DFT results

Q: What does DFT-PBEsol give for RbLaNiO3 (Imm2) (at 2 GPa) (remark: doubtful)?
A: The calculated band gap is 0.18 eV.

Q: What does DFT-PBE give for Ag3Fe3Ga2 (No. 47) (+3.38% shear, axes [010] and [001])?
A: The net magnetic moment is 0.90 μB/atom.

Task: estimate the SCAN result for AlCo4Fe2In (No. 166) (remark: doubtful: it includes the strain energy of another functional's geometry).
Answer: formation energy -0.23 eV/atom

Q: What does GFN1-xTB (tight binding) give for Ag6Cl8Mg (No. 225) (under biaxial strain of +1.6% in the (110) plane)?
A: The volume is 22.4 Å³/atom.

Task: estimate the DFT-r2SCAN result for O5TaV (No. 10).
Answer: mean distance from the V site to its 6 nearest neighbours 1.898 Å

Q: What does DFT-PBEsol give for Co2NiPt (No. 12) (under biaxial strain of +3.6% in the (001) plane)?
A: The net magnetic moment is 1.12 μB/atom.

Task: estimate the rev-vdW-DF2 result for Ga2Ge2Te5 (No. 160).
Answer: volume 27.3 Å³/atom

Q: What does DFT-PBE give for Ba2ZrTiO6 (P4mm) (+3% biaxial strain in the (110) plane) (remark: doubtful)?
A: The energy relative to the unstrained cell is 17.68 meV/atom.

Task: estimate the PET-OMAD-S (machine-learned potential) result for AlAsInN (No. 156).
Answer: volume 18.7 Å³/atom

Task: estimate the DFT-PBEsol result for Cu4GaIn3O8 (No. 164) (ε_biax = +1.5% in the (0001) plane, all other strains zero) (remark: doubtful: the gap is so narrow that the bands may be inverted).
Answer: hole mass (harmonic mean over directions) 2.696 m_e

Q: What does DFT-PBEsol give for In2AlAs3 (P3m1) (on the lattice of In2AlP3)?
A: The calculated band gap is 0.75 eV.

Task: estimate the DFT-PBEsol result for TiTaNb2Co8 (R3m).
Answer: volume 12.1 Å³/atom

Q: What does DFT-r2SCAN give for copper(I) orthovanadate (No. 121)?
A: The volume is 11.5 Å³/atom.

Q: What does DFT-PBEsol give for calcite-type manganous carbonate?
A: The volume is 10.0 Å³/atom.
When MnCO3 (R-3c) is measured, the volume is 10.29 Å³/atom (295 K, diffraction).

Q: What does PET-MAD-S 1.6 (machine-learned potential) give for divanadium pentoxide (No. 139)?
A: The volume is 15.2 Å³/atom.
Experimentally, V2O5 (Pmmn) has a volume of 12.65 Å³/atom (diffraction).

Q: What does PET-OMat-S (machine-learned potential) give for ordered Hg0.5Zn0.5Se (No. 160) (ε_biax = +2% in the (0001) plane, all other strains zero) (remark: without LO-TO splitting)?
A: The highest zone-center phonon frequency is 186 cm-1.